Computed values

1. CO2 (P42/mnm), at 1 GPa: PBEsol+D3 (remark: without LO-TO splitting) highest zone-center phonon frequency 2337 cm-1; vs measured: CO2 (alpha-CO2 (cubic), Pa-3): highest zone-centre phonon = 2344 cm⁻¹ (film, 65 K, infrared transmission spectroscopy)
2. Ti2VSe6 (C2/m), on the lattice of Mo2VSe6: r²SCAN+rVV10 (remark: doubtful: a missing or small moment may come from starting with too little spin, or none) density of states within about 0.2 eV of the Fermi level 0.570 states/eV per atom